HSE06 predicts that a nanosheet of MoSeTe (bilayer, 180° twist, Se on top of Te) has a theoretical band gap of 1.21 eV.
rVV10 gives a nanosheet of ScGe2SbS5 (180°-twisted bilayer with S directly above non-interfacial S) (remark: doubtful) an electron work function of 6.67 eV.
PBEsol gives PtAs2 (space group C2/c) a mean atomic volume of 19.6 Å3/atom. In experiments on PtAs2 (Pa-3), the volume is 17.70 Å³/atom (diffraction).
PBE predicts that In2Al2As3Sb (space group C2) has a CBM effective mass of 0.06 mₑ.
GFN1-xTB (tight binding) predicts that Al4P3N (space group Amm2) has a mean atomic volume of 19.4 Å3/atom.
LDA predicts that SiO2 (space group Fd-3m) has an a of 7.385 Å, a density of 1.982 g/cm³, a ⟨dNN⟩ of 1.599 Å and an average distance from Si to its 4 nearest neighbors of 1.599 Å. Experimentally, SiO2 (Fd-3m) has a = 7.13 Å (high cristobalite, high-temperature cubic phase) and a density of 2.21 g/cm³ (β-cristobalite).
r2SCAN+D3(BJ) predicts that NaAgCl2 (space group P4/mmm) (SL with (m, n) = (1, 1)) has a CBM effective mass of 0.32 mₑ.
TPSS predicts that Mo2NiAg (space group Pmm2) has a density of states within about 0.4 eV of the Fermi energy of 0.816 states/eV per atom.
MACE-MPA-0 (machine-learned potential) gives Sr2HfTaO6 (space group P4/mmm) (SL with (m, n) = (1, 1)) a VRH shear modulus G of 79.78 GPa, an aggregate Young's modulus Y (VRH) of 206.2 GPa, a ν_VRH of 0.292, a polycrystalline longitudinal elastic wave velocity vl of 5.985 km/s, a transverse sound velocity vt of the polycrystalline aggregate of 3.243 km/s and an elastic-constant Debye temperature TD of 449.1 K.
PET-OMat-S (machine-learned potential) gives Fe2CoAu (space group Pmmm) a bulk modulus of 119 GPa.
r2SCAN predicts that Al3SbAs2 (space group P3m1) has a theoretical band gap of 1.07 eV.
Stillinger-Weber (force field) gives HgZnTeSe (space group R3m) a mean atomic volume of 27.7 Å3/atom.
PET-OMat-S (machine-learned potential) predicts that CoPt2Ni2 (space group R3m) has a formation energy from the elements of -0.02 eV per atom.
EAM (force field) predicts that fcc Co has a mean atomic volume of 11.2 Å3/atom. Measurements on it find a volume of 11.17 Å³/atom (diffraction).
PET-MAD-S 1.6+D3(BJ) (machine-learned potential) predicts that Zn2GeS4 (space group I-42m) has a formation energy from the elements of -0.81 eV per atom.
PBEsol predicts that MoB4 (space group Immm) has a formation energy from the elements of -0.21 eV per atom.
WC gives SrPdPt (space group P-4m2) (SL with (m, n) = (2, 2)) a density of states within about 0.4 eV of the Fermi energy of 0.540 states/eV per atom.
PBE predicts that BaSnAsI (space group Pmm2) has a theoretical band gap of 0.00 eV.
PET-MAD-S 1.6 (machine-learned potential) gives ordered AlSb0.5As0.5 (space group P-4m2) (SL with (m, n) = (1, 1)) a formation energy from the elements of -0.40 eV per atom.
rev-vdW-DF2 gives Nb6InPt (space group P-4m2) (SL with (m, n) = (2, 2)) a density of states within about 0.4 eV of the Fermi energy of 1.030 states/eV per atom.
PET-OMat-S (machine-learned potential) gives Ga3AlP2Sb2 (space group Cm) a mean atomic volume of 25.2 Å3/atom.
PBEsol predicts that Pd2AgSn (space group Fm-3m) has a formation energy from the elements of -0.41 eV per atom.
LAK gives AgCu2Au (space group P3m1) (remark: doubtful: it includes the strain energy of another functional's geometry) a formation energy from the elements of 0.13 eV per atom.
PBE gives AlInGa2N2As2 (space group Pm) (SL with (m, n) = (1, 1)) a mean atomic volume of 18.1 Å3/atom.